formula, space group, case, method, result, observed
Ba2ZrSnO6, "P4/mmm, no. 123", external pressure of 8 GPa, PBEsol, length of lattice vector a 5.783 Å; cell parameter along the c axis 4.117 Å; density ρ 7.003 g/cm³; mean NN distance 2.213 Å; mean Sn-site bond distance (CN = 6) 2.043 Å, -
TiTaRu2, "P4/mmm, no. 123", "(110) biaxial strain, ε = -2%", PBEsol, length of lattice vector a 3.069 Å; cell parameter along the c axis 6.174 Å; density ρ 12.32 g/cm³; mean NN distance 2.608 Å; minimum first-shell coordination distance d_min of Ti 2.591 Å; longest Ti–X distance (X = first-shell neighbor) 2.667 Å, -
pilsenite (Bi4Te3), -, -, PBE, length of lattice vector a 4.509 Å; cell parameter along the c axis 42.93 Å; density ρ 8.032 g/cm³; mean NN distance 3.130 Å; minimum first-shell coordination distance d_min of Te 3.111 Å; longest Te–X distance (X = first-shell neighbor) 3.291 Å, "a = 4.43, c = 41.87 Å (laitakarite type), density = 8.45 g/cm³ (pilsenite)"
Ru2CoNiSi8, "C2/m, no. 12", "(001) biaxial strain, ε = +1%", PBE, length of lattice vector a 14.21 Å; b-axis length 3.883 Å; cell parameter along the c axis 6.302 Å; density ρ 5.300 g/cm³; mean NN distance 2.342 Å; minimum first-shell coordination distance d_min of Si 2.213 Å, -
TiGe, "P6_3/mmc, no. 194", P63/mmc symmetry prior to optimization, PBEsol, length of lattice vector a 4.389 Å; cell parameter along the c axis 5.003 Å; density ρ 4.796 g/cm³; mean NN distance 2.501 Å; closest interatomic contact involving titanium 2.501 Å, "TiGe (orthorhombic, Pmm2): density = 5.86 g/cm³"
pre-perovskite PbTiO3, I4/m, +1% biaxial strain in the (001) plane, PBEsol, length of lattice vector a 12.51 Å; cell parameter along the c axis 3.754 Å; density ρ 6.851 g/cm³; mean NN distance 1.917 Å; minimum first-shell coordination distance d_min of Ti 1.772 Å; longest Ti–X distance (X = first-shell neighbor) 1.943 Å, "unstrained PbTiO3 (I4/m): a = 12.385, c = 3.82 Å (293 K, synchrotron powder diffraction); unstrained PbTiO3 (tetragonal, P4mm): density = 7.999 g/cm³ (single crystal)"
Hf2ZrTiO8, P-4m2, at 6 GPa, PBE, length of lattice vector a 3.528 Å; cell parameter along the c axis 10.30 Å; density ρ 8.088 g/cm³; mean NN distance 2.025 Å; minimum first-shell coordination distance d_min of Zr 2.049 Å; longest Zr–X distance (X = first-shell neighbor) 2.049 Å, -
Ti2TaNi2PdGe3, "Amm2, no. 38", "(001) biaxial strain, ε = +0.75%", PBEsol, length of lattice vector a 3.736 Å; b-axis length 10.81 Å; cell parameter along the c axis 6.382 Å; density ρ 9.255 g/cm³; mean NN distance 2.459 Å; minimum first-shell coordination distance d_min of Ta 2.574 Å, -
ordered LiTa0.5Nb0.5O3, "R3, no. 146", "(0001) biaxial strain, ε = +0.8%", PBEsol, length of lattice vector a 5.168 Å; cell parameter along the c axis 13.71 Å; density ρ 6.029 g/cm³; mean NN distance 1.932 Å; minimum first-shell coordination distance d_min of Li 2.056 Å; longest Li–X distance (X = first-shell neighbor) 2.282 Å, -
ScZrTaV, "Pmm2, no. 25", "(001) biaxial strain, ε = +2.25%", PBEsol, length of lattice vector a 3.435 Å; b-axis length 4.571 Å; cell parameter along the c axis 4.812 Å; density ρ 8.090 g/cm³; mean NN distance 2.869 Å; minimum first-shell coordination distance d_min of V 2.858 Å, -
NiCu2Al, P2/m, -1% biaxial strain in the (001) plane, PBE, length of lattice vector a 4.186 Å; b-axis length 2.702 Å; cell parameter along the c axis 4.390 Å; density ρ 7.363 g/cm³; mean NN distance 2.491 Å; minimum first-shell coordination distance d_min of Ni 2.491 Å, -
MnTi3O4F6, "Fm-3m, no. 225", -, PBE+U, length of lattice vector a 10.32 Å, -
Sr2YNi3O8, P4/mmm, -, PBE+U, length of lattice vector a 3.861 Å; cell parameter along the c axis 11.41 Å, -
Sn2Si6C7Ge, P3m1, -3% biaxial strain in the (0001) plane, PBEsol, length of lattice vector a 3.159 Å; cell parameter along the c axis 23.75 Å; density ρ 4.551 g/cm³; mean NN distance 1.970 Å; minimum first-shell coordination distance d_min of Si 1.843 Å; longest Si–X distance (X = first-shell neighbor) 1.929 Å, -
Cs2PtC2, P-3m1, -, r2SCAN, length of lattice vector a 5.692 Å; cell parameter along the c axis 5.212 Å; density ρ 5.505 g/cm³; mean NN distance 2.233 Å, "a = 5.63, c = 5.229 Å (diffraction)"
Sn, "Imma, no. 74", -, PBEsol, length of lattice vector a 5.820 Å; b-axis length 5.834 Å; cell parameter along the c axis 3.165 Å; density ρ 7.337 g/cm³; mean NN distance 3.019 Å, "Sn (white (β), I41/amd): density = 7.28 g/cm³ (298 K)"